First-principles data

When Ca3Co4Ge4 (space group I-43m, no. 217) is calculated with r2SCAN meta-GGA, the bulk modulus B is 83 GPa. When a (02-21)-oriented surface of PtGe2S2 (space group R-3, no. 148) is calculated with r2SCAN+rVV10, the WF is 5.06 eV. When the (0001) surface of NaRhS2 (space group R-3m) is calculated with r2SCAN meta-GGA, the surface energy σ is 0.67 J/m2. We ran r2SCAN meta-GGA on CaHfTeO6 (space group P312, no. 149) (temperature: 300) and found that its lattice thermal conductivity κL in the c direction at 300 K from the phonon BTE with the r2SCAN functional is 3.36 W/(m K). In experiments on HfAl3 (I4/mmm), the resistivity is 16.8 μΩ cm (293 K). When L12 hafnium trialuminide (spin-orbit: if heavy) is calculated with the Boltzmann equation for a metal (on r2SCAN's electron-phonon coupling, with PBEsol's spin-orbit correction), the electron-phonon resistivity ρe-ph at T = 300 K is 8.74 μΩ cm, the minimum over directions of the phonon-limited resistivity ρ at 300 K (r2SCAN, with SOC correction if any) is 8.74 μΩ cm, the resistivity anisotropy ρ_max/ρ_min (r2SCAN, with any spin-orbit correction) is 1.00, the r2SCAN electron mean free path at 300 K, including any spin-orbit correction is 10.9 nm, the τ_Drude (300 K, r2SCAN, SOC-corrected where applicable) is 10.9 fs and the r2SCAN resistivity of a square wire of width 8 nm at 300 K, including any spin-orbit correction is 20.3 μΩ cm. As measured, Lu2SiO5 (C2/c) has a shear modulus of 71 GPa (polycrystal, 295 K, impulse excitation) and a Young's modulus of 176 GPa (polycrystal, 295 K, impulse excitation). We ran r2SCAN meta-GGA on X1-lutetium orthosilicate and found that its shear elastic modulus is 57 GPa and its elastic modulus (E) is 148 GPa. We ran r2SCAN meta-GGA on a (102)-oriented surface of SrIr2As2 (space group P4/nmm, no. 129) and found that its WF is 4.00 eV. We ran HSE06 hybrid DFT on ZrSnO4 (space group Pmmm, no. 47) and found that its cell volume per atom is 12.4 A^3/atom.